DFT results

## Al<sub>4</sub>GeO<sub>8</sub> (No. 12), (001)-oriented surface, 7.6 Å thick layer
HSE06@PBE results
calculated bandgap energy: 3.70 eV

## HfZrSe<sub>4</sub> (No. 13)
rev-vdW-DF2 results
remark: doubtful: the gap is so narrow that the bands may be inverted
directional harmonic mean hole mass ⟨1/m<sub>h</sub>*⟩⁻¹: 0.277 mₑ

## FeTaN<sub>2</sub> (No. 187), (11-20)-oriented surface, 7.4 Å thick layer
DFT-PBE results
WF: 4.17 eV

## zabuyelite (Li<sub>2</sub>CO<sub>3</sub>) (No. 15), (001)-oriented surface, 8.7 Å thick layer
PBE0@PBE results
calculated minimum vertical band gap: 7.582 eV
experimental value: bulk Li2CO3 (C2/c): optical gap = 7.5 eV (roughly, between 7.1 and 7.6 eV by the onset's assumed shape, at 295 K, by reflection electron energy loss spectroscopy)

## CoPtNi<sub>2</sub>Si<sub>4</sub> (No. 11), (100)-oriented surface, 7.7 Å thick layer
r2SCAN+rVV10 results
WF: 5.23 eV

## CdI2-type PdTe<sub>2</sub>, neutral hydrogen interstitial (H<sub>i</sub>), supercell size: 27 atoms
DFT-PBEsol results
average DOS within approximately ±0.4 eV of the Fermi level: 0.440 states/eV per atom

## In<sub>3</sub>PAs<sub>2</sub> (No. 156), (11-20)-oriented surface, 8.5 Å thick layer
DFT-PBEsol results
VBM depth below vacuum: 5.01 eV

## WAlN<sub>2</sub> (No. 156), (11-20)-oriented surface, 8.9 Å thick layer
DFT-PBE results
calculated bandgap energy: 0.00 eV

## Li<sub>4</sub>Sc<sub>2</sub>BiSbS<sub>8</sub> (No. 2)
vdW-DF results
directional harmonic mean hole mass ⟨1/m<sub>h</sub>*⟩⁻¹: 0.578 mₑ
alloy formation enthalpy from the C2/m parent compounds Li<sub>2</sub>ScBiS<sub>4</sub> and Li<sub>2</sub>ScSbS<sub>4</sub>: 0.640 meV/atom

## Re<sub>3</sub>Ni (No. 194), (0001)-oriented surface, 8.7 Å thick layer
PW91 results
calculated bandgap energy: 0.00 eV

## H4NBr (P-43m), (110) surface, 11.2 Å film
TPSS results
remark: doubtful: it includes the strain energy of another functional's geometry
surface energy per unit area: 0.13 J/m2

## NbP (No. 187)
DFT-r2SCAN results
average DOS within approximately ±0.2 eV of the Fermi level: 0.233 states/eV per atom
⟨v<sub>F</sub>⟩: 3.400 10⁵ m/s

## WMoSSe<sub>3</sub> (No. 156), neutral vacant selenium site (Va<sub>Se</sub>) (site 2 of 3), supercell size: 24 atoms
PBE+D3(BJ) results
mean outward relaxation of the nearest neighbours around the defect: -0.065 angstrom
maximum host-atom displacement Δr<sub>max</sub>: 0.079 angstrom

## SnPtS<sub>2</sub>Se<sub>2</sub>, sheet
DFT-r2SCAN results
m<sub>e</sub>*: 0.50 mₑ

## anti-CdCl2-type Cs<sub>2</sub>O, (11-20)-oriented surface, 14.4 Å thick layer
DFT-r2SCAN results
surface energy per unit area: 0.23 J/m2

## WMo<sub>3</sub>O<sub>12</sub> (No. 38), sheet, 1-layer-thick film
rev-vdW-DF2 results
remark: doubtful
electron affinity χ: 8.19 eV

## LuZr (Cm), (010) surface, 8.2 Å film
DFT-PBEsol results
mean nearest-neighbor separation: 3.070 angstrom
vertical distance between the film's topmost and bottommost nuclei: 6.742 angstrom
minimum nearest-neighbour distance: 2.981 angstrom

## WMoO6 (Pm)
rev-vdW-DF2 results
V/N: 12.7 Å^3/atom

## Ni2GeNb (Pmmn), (100) surface, 6.0 Å film
DFT-PBE results
mean nearest-neighbor separation: 2.457 angstrom
vertical distance between the film's topmost and bottommost nuclei: 4.536 angstrom
minimum nearest-neighbour distance: 2.385 angstrom

## SnSiO<sub>4</sub> (No. 20)
DFT-PBE results
a-axis length: 7.430 angstrom
unit cell dimension b: 7.444 angstrom
cell length c: 7.571 angstrom

## delafossite CuScO<sub>2</sub> (No. 166), neutral vacant scandium site (Va<sub>Sc</sub>), supercell size: 28 atoms
DFT-PBEsol results
mean outward relaxation of the nearest neighbours around the defect: 0.264 angstrom
maximum host-atom displacement Δr<sub>max</sub>: 0.320 angstrom

## CsAg<sub>2</sub>In<sub>2</sub>As<sub>3</sub> (No. 115), -0.75% biaxial strain in the (001) plane
DFT-PBE results
calculated ε(lowest unoccupied) − ε(highest occupied): 0.000 eV

## HfSeTe (No. 187), tantalum replacing hafnium (Ta<sub>Hf</sub>) (next to 6 Se), 1-in-8 replacement
DFT (LDA) results
remark: doubtful: it includes the strain energy of another functional's geometry
substitution energy E<sub>sub</sub>: 1.73 eV

## LaLuY<sub>2</sub>O<sub>6</sub> (No. 156)
HSE06@PBE results
calculated bandgap energy: 5.92 eV

## MnB<sub>2</sub> (No. 191)
r2SCAN+rVV10 results
remark: not the ground state; doubtful
V/N: 7.8 Å^3/atom
experimental value: volume = 7.92 Å³/atom (diffraction)

## GeBi2Te4 (R3m)
rev-vdW-DF2 results
remark: doubtful
m<sub>e</sub>*: 0.13 mₑ

## Zr2NbN3 (P-3m1), (10-10) surface, 8.4 Å film
DFT-PBEsol results
remark: doubtful: it includes the strain energy of another functional's geometry
surface energy per unit area: 2.83 J/m2

## LaSc<sub>3</sub> (No. 221)
DFT-r2SCAN results
average DOS within approximately ±0.4 eV of the Fermi level: 1.652 states/eV per atom
ΔE<sub>mix</sub> vs. Fm-3m La and Fm-3m Sc: 51.37 meV/atom

## Na<sub>3</sub>Cu<sub>2</sub>F<sub>5</sub> (No. 139), (110)-oriented surface, 4.8 Å thick layer
PET-MAD-S 1.6 (machine-learned potential) results
surface energy per unit area: 0.28 J/m2

## Mg<sub>3</sub>ZnO<sub>4</sub> (No. 123), (110)-oriented surface, 10.6 Å thick layer
DFT (LDA) results
electron affinity χ: 2.67 eV

## alpha-Ga<sub>2</sub>O<sub>3</sub>, (0001)-oriented surface, 4.5 Å thick layer
AM05 results
remark: doubtful: it includes the strain energy of another functional's geometry
surface energy per unit area: 1.20 J/m2

## wurtzite GaAs, (10-10)-oriented surface, 10.3 Å thick layer
HSE06@PBE results
calculated minimum vertical band gap: 1.644 eV
experimental value: bulk GaAs (cubic, F-43m): band gap = 1.4 eV (298 K)